Simulation summary

- AsCd2Mg2Te7Zn4 (Cm, monoclinic), middle dopant pair: GAM (remark: doubtful: it includes the strain energy of another functional's geometry) binding energy E_b of the defect pair (negative for attraction) -0.012 eV
- AuInTe2 (P2_1, monoclinic), (100) surface plane, 6.8 Å thick: optB88-vdW VBM depth below vacuum 5.6 eV
- Cd3MgO6Sn2 (Pm, monoclinic), Cd_Sn⁰ center (site 2 of 2), 24-atom simulation cell, with respect to the elemental phases: SCAN+rVV10 (remark: doubtful: it includes the strain energy of another functional's geometry) defect formation enthalpy ΔH_f 1.6 eV
- HfO2 (P4_2/nmc, tetragonal), Co_Hf center, x_Co = 25%: HSE06 unit cell dimension a 3.537 Å, length of lattice vector c 5.213 Å, average distance from the impurity site to the 4 nearest atoms 1.801 Å, per-atom volume change ΔV/V_0 -1.670 %
- MgZrPdAg (F-43m): r²SCAN formation energy per atom -0.4 eV atom⁻¹
- AlCuZn2, (100) film, ~9 Å thick, indexed on the ordered crystal's axes: HSE06 (remark: doubtful) workfunction 4.5 eV
- Au3Mg5 (P6_3/mcm, hexagonal), Cd_Mg center (8-fold site), 1/20 substitution: r²SCAN unit cell dimension a 7.956 Å, length of lattice vector c 5.617 Å, average distance from the impurity site to the 8 nearest atoms 2.865 Å, per-atom volume change ΔV/V_0 0.281 %
- MgIr2 (P63/mmc): r2SCAN+SOC (remark: doubtful: it includes the strain energy of another functional's geometry) formation energy per atom -0.3 eV atom⁻¹
- Ta4W5 (P-3m1, trigonal): EAM (force field) volume per atom 17 Å³ per atom
- Ba4S3Se5V2 (P1, triclinic): PBEsol formation energy per atom -1.5 eV atom⁻¹
- Si3Ti2 (Fmmm, orthorhombic), H_i⁰ center, calculated in a cell of 30 atoms: r²SCAN greatest distance moved by any host atom 0.101 Å
- Ag3InLa3 (P-1, triclinic), (010) surface plane, 11.2 Å thick: vdW-DF near-Fermi-level density of states (DOS, window half-width ≈ 0.2 eV) 1.164 states/eV per atom
- HfNbZr3 (P-1, triclinic), (010) surface plane, 7.0 Å thick: PBEsol workfunction 3.8 eV
- Mn2Rh3Sb (P-3m1, trigonal): HSEsol computed E_gap 0.0 eV
- Ba2HfSe4 (P2_1/m, monoclinic), Lu_Hf center, 1/4 substitution: HSE06 (remark: doubtful: it includes the strain energy of another functional's geometry) substitutional energy 1.2 eV
- CaZnO2 (P3121), Ag substituting for Zn, 1 in 9: r²SCAN computed largest spacing between adjacent energy levels near the Fermi level 2.083 eV, computed gap between the highest occupied and lowest unoccupied levels 0.486 eV
- Al2InN4Sc (P3m1, trigonal): revTPSS computed smallest direct gap 1.597 eV
- Cu2Ni7 (P-62m, hexagonal), (10-10) surface plane, 17.6 Å thick: PBEsol surface energy 2.1 J/m^2
- Rb3Mn2Br7 (I4/mmm), neutral Mn vacancy, 24-atom cell: PBEsol (remark: not the ground state) total magnetic moment per cell 13 μ_B, highest spin moment of any atom 4.106 μ_B
- PdRh2Zn3 (P4/mmm, tetragonal), (101) surface plane, 11.3 Å thick: HSE06 (remark: doubtful: it includes the strain energy of another functional's geometry) surface energy 1.9 J/m^2
- ScSb (P63/mmc), (11-20) surface, 4.1 Å film: mBEEF VBM depth below vacuum 5.9 eV
- BaGa2Pd3 (P6/mmm, hexagonal), Si_Ga center, 1/12 substitution: r2SCAN+SOC near-Fermi-level density of states (DOS, window half-width ≈ 0.4 eV) 0.352 states/eV per atom
- Bi8ClSe5 (Cm, monoclinic), short dopant–dopant distance: rVV10 binding energy E_b of the defect pair (negative for attraction) -0.068 eV
- La3HfBi5 (P63/mcm), Nb substituting for Hf, 1 in 4: MACE-MPA-0 (machine-learned potential) substitutional energy 0.9 eV
- FSeY (Pnma, orthorhombic): PBEsol unit cell dimension a 11.36 Å, length of lattice vector b 4.046 Å, length of lattice vector c 5.555 Å [measured: a = 9.912, b = 4.08, c = 6.314 Å (diffraction, on the paper's own axes)]
- Cu2Ga2Te3S (C2): TASK conduction-band effective mass 0.14 mₑ
- S5Ti (Cmcm, orthorhombic), sheet, 2-layer: r2SCAN+D3(BJ) (remark: doubtful) workfunction 5.2 eV
- Co2Cu5Pt2 (Imm2, orthorhombic): MACE-MPA-0 (machine-learned potential) Voigt–Reuss–Hill shear modulus 59.74 GPa, E_Hill 159.5 GPa, max. Γ phonon freq. (computed cell) 222.3 cm⁻¹, alloy formation enthalpy from the I4/mmm parent compounds Co4Cu5 and Pt4Cu5 -24.92 meV/atom, Poisson's ratio (Hill) 0.335, longitudinal acoustic velocity (polycrystalline average) 4.481 km/s
- AgGe2Hf (P4/nmm, tetragonal), Si_Ge center (next to 4 Ge and 4 Hf), 1/16 substitution: r²SCAN near-Fermi-level density of states (DOS, window half-width ≈ 0.4 eV) 0.378 states/eV per atom
- Ag2I6Te, Sb_Te center in a sheet, 1/4 substitution: PBEsol+D3 substitutional energy -0.6 eV
- Co2Ni3 (C2/m, monoclinic): PBEsol+SOC net spin moment 1.0 Bohr magnetons per atom
- Fe2MgPd9 (P4/mmm, tetragonal), V_Pd⁰ center (site 1 of 4), calculated in a cell of 48 atoms: PBEsol near-Fermi-level density of states (DOS, window half-width ≈ 0.4 eV) 0.855 states/eV per atom, spin polarization near the Fermi level -26.38 %, total magnetic moment per cell 33.16 μ_B, highest spin moment of any atom 3.263 μ_B